Compound; Space group; System; measured; Functional; Remark; Calculated band-gap energy [eV]
cubic BaLu2O4; No. 227; -; -; RS-DDH; -; 5.28
MgCdVO4; Cm; -; -; HSE06; -; 3.12
rhombohedral ordered In0.5Al0.5Sb; No. 160; -; -; HSE06; -; 1.07
trigonal Mg2CdO3; No. 164; -; -; HSE06; -; 3.64
tetragonal Ir2PtNi; No. 119; biaxially strained by +1.5% in the (001) plane; -; r²SCAN; -; 0.00
Hg3GeS4; P1; -; -; LDA; -; 1.28
monoclinic InSn3C3N; No. 6; -; -; B1WC; -; 1.42
tetragonal PrMn2Ge2; No. 139; -; -; PBEsol; -; 0.00
Hf3TiN4; Pmm2; -; -; LDA; -; 0.00
rhombohedral AlSiSe; No. 166; in the unit cell of AlSiS; -; HSE06; -; 1.49
AuGa; P21/m; -; AuGa (B31): band gap 0 eV (a metal, no gap); HSE06; -; 0.00
tetragonal zinc indium selenide; No. 111; biaxially strained by -1% in the (001) plane; unstrained ZnIn2Se4 (phase not stated): band gap 1.82 eV (single crystal, photoelectric measurements); evGW0@PBEsol; -; 1.83
hexagonal CsPbCO3F; No. 187; -; band gap 4.15 eV; PBEsol0; -; 5.41
rhombohedral Cd2AlBiO6; No. 146; -; -; HSE06; -; 2.03
cubic Mg2PbO4; No. 227; -; -; HSE06; -; 2.26
rhombohedral Gd2Ru3Pt; No. 166; -; -; r²SCAN; doubtful; 0.00
cubic VIr7; No. 225; -; -; HSEsol; -; 0.00
ZnSiN2; I-42d; at 10 GPa; -; evGW0@PBEsol; -; 4.81
hexagonal Ag3In2Ge; No. 191; -; -; HISS; -; 0.00
hexagonal Ti2ZrAl6; No. 191; -; -; HISS; -; 0.00
BaSnO3; R-3c; on the lattice of PbSnO3; unstrained BaSnO3 (cubic perovskite, Pm-3m): band gap 2.95 eV (single crystal, optical transmission); DSH; -; 4.50
orthorhombic Ge5Si2C; No. 35; -; -; HSE06; -; 0.00
Au3In; Pmmn; +1.5% biaxial strain in the (001) plane; -; PBEsol; -; 0.00
orthorhombic nickel monogermanide; -; biaxially strained by -2% in the (001) plane; -; LAK; -; 0.00